First-principles data

TbFeSi2 [P21/m] by r2SCAN meta-GGA (remark: 4f moments left out) -> net magnetic moment 0.00 μB per atom
Rb2LiMoCl6 [Fm-3m] by r²SCAN+U+rVV10 -> largest atomic moment 2.14 μB, magnetisation 0.00 T, lead of parallel spins over the best other order -4 meV per magnetic atom
Mg4TeSe3 [R3m], neutral Se vacancy, Se-rich by r²SCAN+rVV10 -> formation energy 4.59 eV
Pt2NiGe [Fmmm] by r2SCAN meta-GGA -> bulk modulus 214 GPa
V3Zn(211) [Pm-3n], slab: large by RPBE -> adsorption energy of H by RPBE -0.90 eV, adsorption energy of OH by RPBE -1.769 eV, adsorption energy of H less that of OH by RPBE 0.87 eV
Ag2In2SiSe6 [Cc] by HSE06 hybrid DFT -> theoretical band gap 1.42 eV [experimental value: optical gap 1.72 eV (single crystal, 200 K)]
La3SiCl3 [I4132], (210) surface by r2SCAN meta-GGA -> surface energy 0.57 J/m²
Th6Mn23-type Zr6Fe23(311) [Fm-3m] by r2SCAN meta-GGA -> surface energy 2.48 J/m²
CuPSe(011) [Pnma] by DFT (PBEsol) -> surface energy 0.38 J/m²
TlHgSe(001) [C2/m] by r2SCAN meta-GGA -> surface energy 0.17 J/m²
CuZn2AlSe4 [I-4] by r2SCAN meta-GGA -> net magnetic moment 0.00 μB per atom
TbNiGe3(131) [Cmmm] by RPBE (remark: on (131), next to Ni and Tb) -> energy of CH4's fragments side by side in RPBE 1.06 eV
Cs2ZnSnTe4 [I-42m] by an optimally tuned hybrid with spin-orbit coupling -> theoretical band gap 1.84 eV
HfGeO4 [I41/a], pH: 7 by a Pourbaix diagram (r²SCAN, with tabulated energies of ions and oxides) -> driving force to decompose in water at pH 7 and 1.23 V 0.00 eV per atom, share of its atoms other than O and H that dissolve or leave as gas at pH 7 and 1.23 V 0.00 %, volume of the solids with oxygen that it turns into at pH 7 and 1.23 V, over its own 0.0
LiSbO3 [R-3] by HSE06 hybrid DFT -> theoretical band gap 4.90 eV
CaSnN2 [Pna21] by derived from HSE06, and from the study of doping limits (r²SCAN, against HSE06's band edges) -> span between the two doping limits 1.95 eV
LiCuInGaTe4 [I-4] by HSE06 hybrid DFT -> theoretical least direct gap 1.70 eV, theoretical band gap with spin-orbit coupling 1.44 eV
YAu4Zn6(20-21) [P-6m2] by RPBE -> adsorption energy of OH by RPBE -1.15 eV, adsorption energy of Cl by RPBE -1.65 eV, adsorption energy of Cl less that of OH by RPBE -0.499 eV
BaAlBO4 [C2] by r2SCAN meta-GGA -> formation energy -3.04 eV per atom
half-Heusler ScPdBi(100) [F-43m] by r2SCAN meta-GGA (remark: on (100)) -> barrier to splitting gaseous H2S in r2SCAN 0.00 eV
Ta2W2O11 [R-3m], neutral tungsten vacancy, W-rich by r²SCAN+rVV10 -> formation energy 12.60 eV
MgAg7Zn4(001) [P-1] by r2SCAN meta-GGA -> surface energy 0.95 J/m²
YZr2N3 [C2/m], (131) surface by r2SCAN meta-GGA -> surface energy 1.45 J/m²
Hf2ZrN4 [C2/m], (101) surface by r2SCAN meta-GGA -> surface energy 1.39 J/m²